DFT results

[PBE] L10 PtZn, under 12 GPa pressure: average volume per atom = 13.8 Å^3/atom [lab value: PtZn (P4/mmm) at ambient pressure: volume = 14.40 Å³/atom (diffraction)]
[PET-OMAD-S (machine-learned potential)] NiSe (nickel selenide) [Fm-3m, no. 225], under biaxial strain of +1% in the (001) plane: average volume per atom = 14.9 Å^3/atom [lab value: unstrained NiSe (P63/mmc): volume = 15.51 Å³/atom (diffraction)]
[r2SCAN] Hf₂Rh [I4/mcm, no. 140], under biaxial strain of -1% in the (100) plane: average volume per atom = 19.2 Å^3/atom
[rigid-ion Morse (force field)] SnGe₂SiO₈ [P-1, no. 2], under biaxial strain of -1% in the (001) plane: average volume per atom = 9.6 Å^3/atom
[PBEsol] Ba₂SnTiO₆ [Amm2, no. 38]: average volume per atom = 13.4 Å^3/atom
[WC] WC-type tungsten mononitride, under biaxial strain of +2% in the (0001) plane: average volume per atom = 10.4 Å^3/atom [lab value: unstrained WN (P-6m2): volume = 10.23 Å³/atom (diffraction)]
[WC] CoWP [Pnma, no. 62], under biaxial strain of +3% in the (001) plane: average volume per atom = 12.4 Å^3/atom
[PBEsol] MgGa₂SiO₆ [P-6m2, no. 187], under 3 GPa pressure: average volume per atom = 9.8 Å^3/atom
[PET-MAD-S 1.6 (machine-learned potential)] SrCaPBr [P4/mmm, no. 123]: average volume per atom = 28.5 Å^3/atom
[r²SCAN+D4] Al₄Te₂SeS [P3m1, no. 156], under biaxial strain of +1.5% in the (0001) plane: average volume per atom = 27.9 Å^3/atom
[PET-OMAD-S (machine-learned potential)] KLaHf₂Se₆ [P4/mmm, no. 123], under 8 GPa pressure: average volume per atom = 24.7 Å^3/atom
[r2SCAN] ReMoO6 [Cmmm]: average volume per atom = 14.7 Å^3/atom
[PBE] Nd12Mn6Ga [Im-3]: average volume per atom = 26.5 Å^3/atom
[PBEsol] MgZnO₂ [P3m1, no. 156], P3m1 ordering, 25% unlike pairs: average volume per atom = 11.9 Å^3/atom
[LDA] alpha-magnesium chloride [R-3m, no. 166]: average volume per atom = 20.9 Å^3/atom [lab value: volume = 21.88 Å³/atom (diffraction)]
[PBE+D3(BJ)] WMoS₃Te [P3m1, no. 156], under biaxial strain of +1.6% in the (0001) plane: average volume per atom = 19.4 Å^3/atom
[MACE-MPA-0+D3(BJ) (machine-learned potential)] hexagonal-diamond Ge [P63/mmc], -1.6% biaxial strain in the (10-10) plane: average volume per atom = 22.5 Å^3/atom [lab value: unstrained Ge (Fd-3m): volume = 22.64 Å³/atom (298 K, diffraction)]
[PET-MAD-S 1.6 (machine-learned potential)] R8 silicon [R-3, no. 148]: average volume per atom = 18.2 Å^3/atom [lab value: Si (Fd-3m): volume = 20.02 Å³/atom (diffraction)]
[PBE+D3(BJ)] Sr2CuO2Br2 [I4/mmm], -1.2% biaxial strain in the (100) plane: average volume per atom = 19.2 Å^3/atom [lab value: unstrained Sr2CuO2Br2 (I4/mmm): volume = 19.50 Å³/atom (diffraction)]
[PBEsol] beta-Ge3N4 [P63/m]: average volume per atom = 12.6 Å^3/atom
[rev-vdW-DF2] WMoS₄ [Pm, no. 6], under biaxial strain of +2.25% in the (001) plane: average volume per atom = 18.6 Å^3/atom
[PET-OMat-S+D3(BJ) (machine-learned potential)] ZnHgI4 [P-4m2], -1.2% biaxial strain in the (001) plane: average volume per atom = 37.5 Å^3/atom
[MACE-MPA-0 (machine-learned potential)] Fe₅Co₃Pt₂ [P4/mmm, no. 123], under biaxial strain of -2% in the (001) plane: average volume per atom = 12.5 Å^3/atom
[PBEsol] NaMgAs [P4/nmm, no. 129]: average volume per atom = 22.7 Å^3/atom [lab value: volume = 23.26 Å³/atom (diffraction)]
[PBEsol] γ-lithium metaborate, uniaxial [001] strain of -1%: average volume per atom = 7.2 Å^3/atom [lab value: unstrained LiBO2 (P21/c): volume = 9.26 Å³/atom (diffraction)]
[PBEsol] Tl₂SeBr₆ [Fm-3m, no. 225]: average volume per atom = 29.7 Å^3/atom
[PET-OMAD-S (machine-learned potential)] In3Ga2AlP6 [C222]: average volume per atom = 22.7 Å^3/atom
[vdW-DF-cx] CaTiO₂Cl₂ [Pmm2, no. 25]: average volume per atom = 18.5 Å^3/atom
[MACE-MPA-0 (machine-learned potential)] In₃AlGaSb₅ [Cm, no. 8]: average volume per atom = 33.4 Å^3/atom
[r2SCAN] AgGaC [F-43m, no. 216]: average volume per atom = 13.9 Å^3/atom
[EAM (force field)] B2 nickel monoaluminide: average volume per atom = 13.3 Å^3/atom [lab value: volume = 11.96 Å³/atom (diffraction)]
[PBE] Cr₃Mn₃Ni₁₆Si₇ [P1, no. 1]: average volume per atom = 11.7 Å^3/atom